Simulation summary

Formula & Symmetry & Theory & Result & experiment \\
\hline
Zr$_4$CrBi$_2$ & I4/mcm, tetragonal & DFT (r2SCAN) & on-site magnetic moment m_Zr 0.27 μ_B; on-site magnetic moment m_Cr -1.87 μ_B; on-site magnetic moment m_Bi -0.04 μ_B & - \\
BaCeAuTeSe$_2$ & Cmcm, orthorhombic & r2SCAN+rVV10 & on-site magnetic moment m_Ce 1.02 μ_B & - \\
CsBe$_2$NpCl$_8$ & R$\bar{3}$, rhombohedral & r2SCAN+rVV10 & on-site magnetic moment m_Np 3.70 μ_B & - \\
Ni$_5$IrZn$_4$ & P4/mmm, tetragonal & DFT (r2SCAN) & on-site magnetic moment m_Ir 0.70 μ_B & - \\
Fr$_2$FeF$_6$ & I4/mmm, tetragonal & r2SCAN+U & on-site magnetic moment m_Fe 3.27 μ_B & - \\
VFeAs2 & Pmn2_1, no. 31 & DFT (r2SCAN) & on-site magnetic moment m_V 1.04 μ_B; on-site magnetic moment m_Fe 2.17 μ_B & - \\
TaNb$_4$S$_8$ & P6$_3$/mmc, hexagonal & DFT (r2SCAN) & on-site magnetic moment m_Ta 0.55 μ_B & - \\
SrEuTcH6 & F-43m & DFT (r2SCAN) & on-site magnetic moment m_Eu 6.59 μ_B; on-site magnetic moment m_Tc -0.35 μ_B & - \\
Tl$_5$NpS$_4$ & C2/m, monoclinic & r2SCAN+rVV10 & on-site magnetic moment m_Np 3.55 μ_B & - \\
C$_{16}$H$_{20}$MnN$_2$O$_{18}$ & P$\bar{1}$, triclinic & r2SCAN+U+rVV10 & on-site magnetic moment m_Mn 4.26 μ_B & - \\
Gd5CuBi3 & P63/mcm & r2SCAN+rVV10 & on-site magnetic moment m_Cu 0.14 μ_B; on-site magnetic moment m_Bi -0.15 μ_B & - \\
Co$_4$ZnSi$_3$ & R3, rhombohedral & DFT (r2SCAN) & on-site magnetic moment m_Si -0.03 μ_B & - \\
Co$_5$Si & C2/m, monoclinic & DFT (r2SCAN) & on-site magnetic moment m_Si -0.05 μ_B & - \\
CoPt & I4$_1$/amd, tetragonal & DFT (r2SCAN) & on-site magnetic moment m_Co 2.14 μ_B; on-site magnetic moment m_Pt 0.42 μ_B & CoPt (CuAuI type, P4/mmm): ordered moment = 1.6 μB (for Co, atomically ordered); CoPt (P4/mmm): ordered moment = 0.3 μB (for Pt) \\
Ta$_2$MnCo$_9$ & P4/mmm, tetragonal & DFT (r2SCAN) & on-site magnetic moment m_Ta -0.28 μ_B; on-site magnetic moment m_Mn 3.52 μ_B & - \\
MoMnCo$_2$ & Fm$\bar{3}$m, cubic & DFT (r2SCAN) & on-site magnetic moment m_Mo 0.11 μ_B; on-site magnetic moment m_Mn 3.51 μ_B; on-site magnetic moment m_Co 1.62 μ_B & - \\